La3SiBr3 (I4132): calculated and measured properties

Volume
- calculated, r²SCAN: 33.07 Å³/atom
- calculated, r2SCAN+rVV10: 32.19 Å³/atom
- measured: 32.08 Å³/atom (diffraction)